DFT results

[r²SCAN+rVV10] Pb4SSe4Sn (I4mm), uniaxial strain ∥ [100]: +0.5% (remark: doubtful: the gap is so narrow that the bands may be crossed or inverted): calculated energy band gap = 0.14 eV
[PBE0@PBE] Cd5Se3Te2 (Imm2): calculated lowest direct bandgap = 1.603 eV [experimental value: CdSe0.6Te0.4 (hexagonal, P63mc): band gap = 1.55 eV (film, optical absorption)]
[PET-OMAD-S (machine-learned potential)] Al2NP (R3m): Hill shear modulus = 57.81 GPa, modulus of elasticity (Hill average) = 148.5 GPa, elastic modulus C11 = 186.1 GPa, elastic modulus C12 = 69.36 GPa, elastic modulus C13 = 65.79 GPa, elastic modulus C33 = 270.8 GPa
[r2SCAN] O4RuTi (P-42_1m): electronic DOS in a window of about ±0.4 eV centered on the Fermi energy = 0.470 states/eV per atom, Hill shear modulus = 100.9 GPa, modulus of elasticity (Hill average) = 267.9 GPa, elastic modulus C11 = 325.7 GPa, elastic modulus C12 = 243.5 GPa, elastic modulus C13 = 211.2 GPa
[SevenNet-0 (machine-learned potential)] CSi9 (Cm), uniaxial strain ∥ [001]: -1.2%: average volume per atom = 17.9 Å^3/atom
[PBEsol] γ′-CFe4 (Pm-3m): electronic DOS in a window of about ±0.2 eV centered on the Fermi energy = 1.015 states/eV per atom, degree of spin polarisation around EF = -73.44 %, largest on-site spin moment = 3.000 Bohr magnetons
[PBE] Ir3O8Ti (C2/m): formation energy from the elements = -1.39 eV atom⁻¹
[MACE-MPA-0 (machine-learned potential)] AgNi (P3m1) (remark: without LO-TO splitting): maximum zone-center phonon frequency (no LO-TO splitting) = 244 1/cm